{"compound": "CaRh3GaGe", "space_group": "P-6m2", "method": "DFT (r2SCAN)", "V/N [Å³/atom]": 17.1}
{"compound": "MnHfCl6", "space_group": "R-3", "method": "HISS", "V/N [Å³/atom]": 24.9}
{"compound": "orthorhombic TaMoB2 (tantalum molybdenum boride)", "space_group": "#38", "method": "PET-OMAD-S (machine-learned potential)", "V/N [Å³/atom]": 10.6}
{"compound": "half-Heusler TiPtGe", "method": "mBEEF", "V/N [Å³/atom]": 17.2}
{"compound": "rhombohedral Ga7N2P2As3", "space_group": "#160", "system": "biaxially strained by -0.75% in the (0001) plane", "method": "DFT (r2SCAN)", "V/N [Å³/atom]": 18.5}
{"compound": "triclinic Bi3SbSi2O10", "space_group": "#1", "method": "DFT-PBEsol", "V/N [Å³/atom]": 13.7}
{"compound": "Pb3Sn2S3Se2", "space_group": "R3m", "system": "at 2 GPa", "method": "N12", "V/N [Å³/atom]": 25.5}
{"compound": "AgAlS2", "space_group": "R-3m", "method": "DFT (r2SCAN)", "V/N [Å³/atom]": 19.6, "experiment": "AgAlS2 (P3m1): volume = 18.14 Å³/atom (diffraction)"}